| Crystal | Space group | Case | experiment | Functional | Result |
|---|---|---|---|---|---|
| tetragonal KRh2Sb2 | I4/mmm, No. 139 | (001) face | - | r2SCAN+rVV10 | surface energy per unit area 0.4 J/m² |
| Ca2BiBr | I41/amd | carriers: holes | - | HSE06 with spin-orbit coupling where it matters, at 300 K | HSE06 density-of-states hole mass m_dh 0.72 m_e |
| monoclinic Ag2CdSnSe2S2 | Pm, No. 6 | - | - | r2SCAN+rVV10 | formation energy from the elements -0.4 eV/atom |
| spinel Lu2CdSe4 | - | (311) face | - | r2SCAN+rVV10 | surface energy per unit area 0.8 J/m² |
| LiCaB9 | C2/m | (100) surface | - | DFT-r2SCAN | surface energy per unit area 2.1 J/m² |
| monoclinic Hg2GeTe2Se2 | C2, No. 5 | - | - | r2SCAN+rVV10 | mass per unit volume 7.10 g/cm³; E_compound − E_competing phases 28 meV per atom; cohesive energy 2.45 eV/atom |
| ScTi2Mo2Tc2 | R-3m | (0001) surface | - | DFT-r2SCAN | surface energy per unit area 2.5 J/m² |
| rhombohedral Hf16C15 | R-3m, No. 166 | (10-14) face | - | DFT-r2SCAN | surface energy per unit area 1.9 J/m² |
| tetragonal Sr2TaVO6 | I4/mmm, No. 139 | - | - | r2SCAN+U | calculated E_g 1.0 eV |
| cubic antiperovskite Ba3SnO | - | - | - | r2SCAN+rVV10 | formation energy from the elements -1.7 eV/atom |
| Na3SeF | P4/mbm | (210) surface | - | DFT-r2SCAN | surface energy per unit area 0.6 J/m² |
| tetragonal TlLa2O2 | I4/mmm, No. 139 | - | - | DFT-PBEsol | compression modulus 55 GPa |
| hexagonal Ta2O5 | P6/mmm, No. 191 | - | Ta2O5 (orthorhombic): density 8 g/cm³; Ta2O5 (phase not stated): cohesive energy 7.16 eV per atom (atomization enthalpy at 298 K, from measured heats, thermochemical cycle) | DFT-r2SCAN | mass per unit volume 5.06 g/cm³; E_compound − E_competing phases 136 meV per atom; cohesive energy 7.26 eV/atom |
| orthorhombic TiRu4Al5 | Cmmm, No. 65 | - | - | DFT-r2SCAN | V/N 14 A^3/atom |
| monoclinic In2Si2O7 | P2_1/c, No. 14 | - | - | DFT-HSE06 | calculated minimum direct energy gap 4.74 eV |
| orthorhombic CaLu2O4 | Pnma, No. 62 | - | - | PBEsol ΔSCF, scaled to measurement | estimated position of the lowest-energy 4f–5d absorption of trivalent cerium 2.82 eV |